Computed values

| Compound | Space group | Method | Result | experiment |
|---|---|---|---|---|
| GaNiBO4 | Cmcm | r²SCAN+U | gap slope with pressure 10.5 meV/GPa; calculated gap slope with log volume -2.06 eV; calculated least direct gap slope with log volume -1.84 eV; log moment slope with log volume 0.00; hydrostatic bulk modulus 196 GPa | - |
| Fe3O10P2 | P21/c | r²SCAN+U | gap slope with pressure 38.9 meV/GPa; calculated gap slope with log volume -4.15 eV; calculated least direct gap slope with log volume -3.68 eV; log moment slope with log volume 0.12; hydrostatic bulk modulus 107 GPa | - |
| Ga2CuGeO6 | P1 | DFT (r2SCAN) | gap slope with pressure -29.8 meV/GPa; calculated gap slope with log volume 5.50 eV; calculated least direct gap slope with log volume 5.35 eV; log moment slope with log volume 0.14; hydrostatic bulk modulus 184 GPa | - |
| Zr2Se3S | Pmn21 | r²SCAN+rVV10 | gap slope with pressure -59.1 meV/GPa; calculated gap slope with log volume 1.61 eV; calculated least direct gap slope with log volume 1.69 eV; hydrostatic bulk modulus 27.3 GPa | - |
| LiBaYS3 | Cmcm | DFT (r2SCAN) | gap slope with pressure -29.0 meV/GPa; calculated gap slope with log volume 1.50 eV; calculated least direct gap slope with log volume 0.83 eV; hydrostatic bulk modulus 51.8 GPa | - |
| defect stannite Ga2ZnSe4 | I-42m | DFT (r2SCAN) | gap slope with pressure 59.6 meV/GPa; calculated gap slope with log volume -2.74 eV; calculated least direct gap slope with log volume -2.74 eV; hydrostatic bulk modulus 46.0 GPa | bulk modulus = 47 GPa (defect stannite, powder, 300 K, high-pressure X-ray diffraction) |
| pyrite-type NiSe2 | - | DFT (r2SCAN) | gap slope with pressure -29.5 meV/GPa; calculated gap slope with log volume 2.26 eV; calculated least direct gap slope with log volume 4.34 eV; log moment slope with log volume 0.74; hydrostatic bulk modulus 76.6 GPa | - |
| ZrCl4 | P2/c | r²SCAN+rVV10 | gap slope with pressure -161 meV/GPa; calculated gap slope with log volume 2.08 eV; calculated least direct gap slope with log volume 2.01 eV; hydrostatic bulk modulus 12.9 GPa | - |